First-principles data

Ga1 In6 Sb7 [R3]
functional: SevenNet-l3i5+D3(BJ) (machine-learned potential)
mean atomic volume: 34.1 Å3/atom

C2 Ge3 Si1 [Cm], at 5 GPa
functional: PET-OMat-S (machine-learned potential)
mean atomic volume: 14.5 Å3/atom

Ge1 O2 [I4_1/amd]
functional: HSE06
mean atomic volume: 10.3 Å3/atom
observed: Ge1 O2 (P42/mnm): volume = 9.23 Å³/atom (diffraction)

C3 P1 Ta4 [R-3m]
functional: PET-OMat-S (machine-learned potential)
mean atomic volume: 12.5 Å3/atom

DyPtSb [I-4m2], +2% uniaxial strain along [001]
functional: MACE-MPA-0 (machine-learned potential)
mean atomic volume: 24.1 Å3/atom

Mo3 S4 Te2 [P3m1], -1% biaxial strain in the (0001) plane
functional: vdW-DF3-opt2
mean atomic volume: 20.4 Å3/atom

GeCl3F3Si [C2/m], at 1 GPa
functional: r²SCAN+D3(BJ)
mean atomic volume: 21.2 Å3/atom

KZnP [P-6m2]
functional: optB88-vdW
mean atomic volume: 24.4 Å3/atom
observed: KZnP (P63/mmc): volume = 24.48 Å³/atom (diffraction)

Al5 As4 In1 P2 [P3m1], +1% uniaxial strain along [1-100]
functional: GFN1-xTB (tight binding)
mean atomic volume: 22.3 Å3/atom

Nb1 S2 [P-6m2]
functional: r²SCAN+D3(BJ)
mean atomic volume: 19.3 Å3/atom

Ta2CrCu [P4/mmm]
functional: HISS
mean atomic volume: 14.8 Å3/atom

Pd1 Si1 Zr1 [Pnma]
functional: r2SCAN
mean atomic volume: 16.4 Å3/atom